First-principles data

LaSSbZn (space group P4/nmm, #129) | SevenNet-l3i5 (machine-learned potential) (remark: doubtful: it relaxed to a cell whose proportions differ from the given one's by over 8%) | volume per atom: 25.0 A^3/atom
GaIn₂P₃ (space group Imm2, #44) | DFT (LDA) | volume per atom: 23.1 A^3/atom
beta-Li2TiO3 (space group C2/c), -1% biaxial strain in the (100) plane | PET-MAD-S 1.6 (machine-learned potential) | volume per atom: 8.7 A^3/atom; vs experiment: unstrained Li2TiO3 (C2/c): volume 8.86 Å³/atom (diffraction)
GeSi (space group P6₃/mmc, #194), at 4.5 GPa | DFT-PBE | volume per atom: 17.3 A^3/atom
CoPdSi₂ (space group P2₁/m, #11) | PET-OMat-S (machine-learned potential) | volume per atom: 13.4 A^3/atom
Na2MoO4 (space group Fd-3m), +0.75% biaxial strain in the (111) plane | DFT-PBE | volume per atom: 14.1 A^3/atom; vs experiment: unstrained Na2MoO4 (Fd-3m): volume 13.50 Å³/atom (298 K, diffraction)
Cd₂HgS₅Zn₂ (space group Cm, #8), +1% uniaxial strain along [010] | Stillinger-Weber (force field) | volume per atom: 22.9 A^3/atom
Sc2InBN4 (space group Cmmm) | PET-OMat-S (machine-learned potential) | volume per atom: 10.9 A^3/atom